First-principles data

tausonite (STO) (Pmmm initial structure) was studied in GW (G₀W₀@PBE), where its calculated band gap equals 3.39 eV. Experiment gives it a band gap of 3.3 eV (perovskite).
Cu4ClI3 [Cm] was studied in vdW-DF, where its conduction-band effective mass equals 0.22 m0.
Within MACE-MPA-0 (machine-learned potential), AuAg3In2 [P-6m2] is found to have a modulus of rigidity (Hill average) of 8.48 GPa, a Young's modulus E in the Hill approximation of 24.47 GPa, an elastic stiffness constant C11 of 90.34 GPa, an elastic stiffness constant C12 of 81.35 GPa, an elastic stiffness constant C13 of 44.18 GPa and an elastic stiffness constant C33 of 117.9 GPa.
Ga8P3NAs4 [R3m] was studied in MACE-MPA-0 (machine-learned potential), where its frequency of the lowest Γ-point optical mode (negative values denote imaginary frequencies) equals 68.53 1/cm.
Ti2GeO6 [C2] was studied in MACE-MPA-0 (machine-learned potential) (remark: without LO-TO splitting), where its ω_max(Γ) equals 882 1/cm.
h-scandium nitride [P6_3/mmc] was studied in B3LYP, where its calculated minimum vertical band gap equals 2.723 eV. Measurements on ScN (rock-salt, Fm-3m) find a smallest direct gap of 2.1 eV.
Within DFT-PBEsol, a sheet of Ge2SSe (+0.5% uniaxial strain in its plane, at right angles to a shortest lattice vector) is found to have a frequency of the lowest Γ-point optical mode (negative values denote imaginary frequencies) of 77.02 1/cm.
Within MACE-MPA-0 (machine-learned potential), Zn4As2Se [P-6m2] is found to have a formation enthalpy of -0.21 eV atom⁻¹.
bcc Fe [Im-3m] was studied in SevenNet-0 (machine-learned potential), where its modulus of rigidity (Hill average) equals 55.56 GPa, its Young's modulus E in the Hill approximation equals 139.7 GPa, its elastic stiffness constant C11 equals 120.9 GPa, its elastic stiffness constant C12 equals 83.15 GPa and its elastic stiffness constant C44 equals 110.1 GPa. Experiment gives it a shear modulus of 83 GPa (bcc), a Young's modulus of 200 GPa (bcc, average), a C11 of 226 GPa (α, 298 K), a C12 of 134.7 GPa (bcc, single crystal, 298 K) and a C44 of 116 GPa (α, 298 K).
ordered MoS1.25Se0.75 [P3m1] was studied in HSE06@PBE, where its calculated minimum vertical band gap equals 1.420 eV.
ScZn4 [I4/mmm] was studied in DFT-PBEsol, where its formation enthalpy equals -0.21 eV atom⁻¹.
Within RPBE, Pb3CdS4 [Pmmm] ((001) in-plane biaxial strain of +2%) is found to have a calculated minimum vertical band gap of 0.434 eV.
Within DFT (LDA), TaWSe4 [P-6m2] (uniaxial ε_[11-20] = +2%, ε_⊥ = 0) is found to have a density of states N(E) averaged over approximately E_F ± 0.2 eV of 0.439 states/eV per atom.
ordered HgS0.6Se0.4 [R3m] was studied in PBE+D3(BJ) (remark: doubtful: it includes the strain energy of another functional's geometry), where its formation enthalpy equals -0.16 eV atom⁻¹.
Within PET-OMat-S (machine-learned potential), Sc2PBr2Cl [Pmmm] ((010) in-plane biaxial strain of +1%) is found to have an atomic volume of 25.3 A^3/atom.
PtBrCl [Cc] (+1.5% biaxial strain in the (010) plane) was studied in rev-vdW-DF2 (remark: doubtful), where its directionally averaged hole effective mass (harmonic mean) equals 1.708 m0.